First-principles data

[rVV10] Cu3Ni3Sn2 [No. 6], Cd dopant on a Sn site (CdSn) (site 2 of 2), 12.5% Cd substitution: N(E) within ~0.4 eV of EF = 0.527 states/eV per atom
[PBEsol] hexagonal close-packed yttrium, (11-20) facet, 5.4 Å slab: E_surf = 1.12 J/m2
[HSE06@PBE] ordered ZnS0.5Se0.5 [No. 156], (11-20) facet, 9.9 Å slab: electron affinity = 3.49 eV
[PBE] AgAu [No. 166], (10-11) facet, 7.5 Å slab: E_surf = 0.85 J/m2
[PET-OMat-S (machine-learned potential)] Ag2Cl5Na3 [No. 71]: volume = 22.6 Å³ per atom
[PBEsol] rock-salt strontium telluride, (110) facet, 9.4 Å slab: mean nearest-neighbor separation = 3.203 Å, slab thickness between the outermost nuclei = 7.165 Å, minimum interatomic distance = 3.175 Å
[PBE+D3(BJ)] gallium selenide (GaSe) [No. 187], isolated sheet, 2 monolayers: mean nearest-neighbor separation = 2.461 Å, thickness d from the bottommost to the topmost atom = 12.76 Å, average spacing between neighboring layers = 7.947 Å
[PET-MAD-S 1.6 (machine-learned potential)] wurtzite ZnTe [P63mc]: volume = 28.5 Å³ per atom; vs expt.: volume = 27.59 Å³/atom (diffraction)
[rev-vdW-DF2] Ge4SeSnTe4 [No. 8], neutral Te vacancy (VTe) (site 4 of 4), 30-atom supercell (remark: doubtful: the result may have an error that comes from the set-up or the analysis): mean outward displacement of first-shell atoms from the defect site = -0.323 Å
[PBE] α-quartz silica [No. 154], (0001) facet, 9.1 Å slab: electron affinity = 4.56 eV; vs expt.: SiO2 (amorphous): electron affinity = 0.9 eV (298 K)
[PBE] scandium aluminate (ScAlO3) [No. 12], (001) facet, 19.2 Å slab: mean nearest-neighbor separation = 1.928 Å, slab thickness between the outermost nuclei = 16.98 Å, minimum interatomic distance = 1.806 Å
[r2SCAN] NiAuAg6In4 [Cm]: average bond length from Ni to its 12 closest atoms = 2.905 Å, average bond length from Au to its 12 closest atoms = 2.987 Å
[MACE-MPA-0 (machine-learned potential)] AgCo [No. 187]: minimum optical phonon frequency ω_min at the Γ point (imaginary modes negative) = 82.48 1/cm
[PBE] LaRu2Si2 [No. 139], (100) facet, 6.3 Å slab (remark: doubtful: it includes the strain energy of another functional's geometry): E_surf = 1.96 J/m2
[PBE] Bi3Ga2In [No. 156], neutral Bi vacancy (VBi) (next to 1 Ga and 3 In), 24-atom supercell (remark: doubtful): N(E) within ~0.4 eV of EF = 0.297 states/eV per atom
[PBE+D3(BJ)] Cl2ScY [No. 10]: N(E) within ~0.2 eV of EF = 1.111 states/eV per atom
[PBEsol] SSe5Sn3, isolated sheet (remark: doubtful): electron affinity = 5.19 eV
[PET-MAD-S 1.6 (machine-learned potential)] TiW5 [No. 65], (010) facet, 20.2 Å slab: E_surf = 3.49 J/m2
[PBEsol] ordered Hf0.5Zr0.5O2 [No. 11], (010) facet, 3.6 Å slab: mean nearest-neighbor separation = 1.981 Å, slab thickness between the outermost nuclei = 1.909 Å, minimum interatomic distance = 1.979 Å
[PBE] AlGaInO6Sc [No. 8] (remark: doubtful: it includes the strain energy of another functional's geometry): formation energy from the elements = -2.42 eV/atom
[optB88-vdW] HfZrS2Te2, As substituting for S (next to 2 Hf and 1 Zr) in a sheet, 1 in 12: computed largest spacing between adjacent energy levels near the Fermi level = 0.228 eV, computed energy gap between occupied and unoccupied states = 0.000 eV
[PBE] tungsten (W), (110)-oriented film, ca. 11 Å thick, outermost tungsten exchanged for molybdenum: N(E) within ~0.2 eV of EF = 0.777 states/eV per atom
[r2SCAN] ordered Mg0.5Zn0.5O [No. 156], (11-20) facet, 9.8 Å slab: computed band gap = 2.59 eV; vs expt.: Mg0.5Zn0.5O (alloy): band gap = 4.5 eV (film)
[rev-vdW-DF2] BrI3P4Sn4 [No. 8] (remark: doubtful: it includes the strain energy of another functional's geometry): enthalpy of mixing ΔH_mix from the Cm end members SnPI and SnPBr = -1.761 meV/atom
[PW91] AlAs3GaIn, (100)-oriented film, thickness ≈ 8 Å, indexed as {100} in the underlying tetragonal cell: ionization energy = 5.04 eV
[PBE0] SnSSe [P2/m], sheet, 5 layers: electron affinity = 4.85 eV
[PBE+D3(BJ)] In4SSeTe2 [No. 156]: lattice parameter a = 4.140 Å, c = 16.98 Å
[PBEsol] magnesium germanium nitride (MgGeN2) [No. 160], (11-20) facet, 6.4 Å slab: electron affinity = 4.08 eV
[PBE] Ni3Pt [No. 12], (110) facet, 8.8 Å slab: N(E) within ~0.2 eV of EF = 1.529 states/eV per atom, spin polarisation near the Fermi level = -72.36 %, maximum site-projected spin moment = 0.839 Bohr magnetons
[PBE] Al2CoPt [No. 123], Pd dopant on a Pt site (PdPt), 12.5% Pd substitution: lattice parameter a = 2.992 Å, c = 5.905 Å, doped-site bond distance d_avg, averaged over the 14 nearest neighbours = 2.792 Å, relative change in mean atomic volume = -0.154 %
[PBE] B6Fe3Ni20 [No. 225], Zn dopant on a Ni site (ZnNi) (3-fold site), substituted fraction x = 1/20 (remark: doubtful: the average over energy may be far from the value at the Fermi level itself, and can even change the other way): N(E) within ~0.4 eV of EF = 0.772 states/eV per atom, spin polarisation near the Fermi level = -25.66 %
[HSE06] rutile hafnium oxide [No. 136], C dopant on an O site (CO), substituted fraction x = 1/16 (remark: doubtful): computed largest spacing between adjacent energy levels near the Fermi level = 1.285 eV; vs expt.: undoped HfO2 (phase not stated): band gap = 5.9 eV